Simulation summary

DFT-PBE predicts that C15 HfW2 has a volume of 18.2 Å³ per atom. In the lab, it shows a volume of 18.28 Å³/atom (diffraction).

HSE06@PBE predicts that orthorhombic Ba2I2O [No. 65] has a calculated smallest direct gap of 3.618 eV.

DFT-PBEsol gives pyrochlore ytterbium titanate (+1.5% biaxial strain parallel to (001)) (remark: 4f levels left out) an energy relative to the unstrained cell of 5.971 meV/atom and a mean in-plane stress, positive in tension of 5.913 GPa.

revPBE gives cubic potassium metal [No. 229] a bulk modulus of 3 GPa. Measurements on it find a bulk modulus of 3.1 GPa (bcc, 298 K).

PET-MAD-S 1.6 (machine-learned potential) predicts that trigonal AlGaP2 [No. 156] has a formation energy of -0.62 eV per atom.

SevenNet-0 (machine-learned potential) predicts that rock-salt HfC [Fm-3m] (-0.5% biaxial strain in the (001) plane) has a lowest optical phonon at the zone centre (negative if imaginary) of 352.7 cm⁻¹.

PBE+D3(BJ) gives trigonal NbSeTe [No. 156] a formation energy of -0.64 eV per atom.

DFT-PBEsol predicts that monoclinic Co4HfSi4Zr [No. 12] (remark: doubtful: it includes the strain energy of another functional's geometry) has a formation energy of -0.84 eV per atom.

DFT-PBE predicts that tetragonal Bi3N3O4Ta2 [No. 119] (remark: doubtful: it includes the strain energy of another functional's geometry) has a formation energy of -0.96 eV per atom.

DFT-r2SCAN gives CuAu-ordered GaInSb2 ([100], [001] shear strain component = +1.8%) a mean distance to the nearest neighbour of 2.712 Å, a shortest distance from Ga to its first shell of neighbours of 2.677 Å and a longest distance from Ga to its first shell of neighbours of 2.697 Å.

SevenNet-l3i5 (machine-learned potential) predicts that YTaAg2Cu8 [R3m] (+2% biaxial strain in the (0001) plane) has a volume of 14.6 Å³ per atom.

DFT-PBEsol predicts that 8H-SiC [P63mc] (+0.8% biaxial strain in the (10-10) plane) has an electron effective mass of 0.38 electron masses. When unstrained SiC (phase not stated) is measured, the electron mass is 0.6 m_e (mean value).

PBEsol+U predicts that tetragonal Ba2O6TiZr [No. 123] (+1% biaxial strain parallel to (100)) has a calculated band gap of 2.11 eV. In experiments on unstrained Ba2O6TiZr (alloy, Pm-3m), the band gap is 3.3 eV (diffuse reflectance).

PBE+D3(BJ) gives trigonal MoSSe [No. 156] a hole mass (harmonic mean over directions) of 0.827 m_e.

DFT-PBE gives orthorhombic O6Pb2ScTa [No. 25] (remark: doubtful: it includes the strain energy of another functional's geometry) a formation energy of -2.34 eV per atom.

DFT-PBEsol predicts that AuAg9InSn [P4mm] (-2% uniaxial strain along [001]) has a density of states within about 0.4 eV of the Fermi level of 0.283 states/eV per atom, an energy relative to the unstrained cell of 1.320 meV/atom and a uniaxial stress, positive in tension of -1.190 GPa.

PET-OMat-S (machine-learned potential) gives BaSrP4O12 [P2/m] a volume of 11.7 Å³ per atom.

PET-OMat-S (machine-learned potential) predicts that CoPd2Si6 [Immm] has a volume of 14.9 Å³ per atom.

DFT-PBEsol predicts that MnP-type nickel monosilicide (-2% biaxial strain parallel to (001)) has a density of states within about 0.2 eV of the Fermi level of 0.305 states/eV per atom.

PET-MAD-S 1.6 (machine-learned potential) gives tetragonal InNaO [No. 123] (+2.25% biaxial strain parallel to (110)) a volume of 16.9 Å³ per atom.

HSE06@PBE predicts that tetragonal Cd4HgTe5 [No. 82] has a calculated band gap of 1.03 eV. Experiment gives Cd4HgTe5 (alloy, F-43m) a band gap of 1.05 eV (300 K, optical transmission).

optB88-vdW predicts that tetragonal O2PbSSn [No. 107] has a density of states within about 0.2 eV of the Fermi level of 0.350 states/eV per atom.

DFT-PBE gives monoclinic Co2Ge4IrPd [No. 6] a mean distance from the Ir site to its 10 nearest neighbours of 2.663 Å.

DFT-PBEsol gives a sheet of VSnS4 (+2% uniaxial strain in its plane, at right angles to a shortest lattice vector, other dimensions held) a work function of 5.96 eV.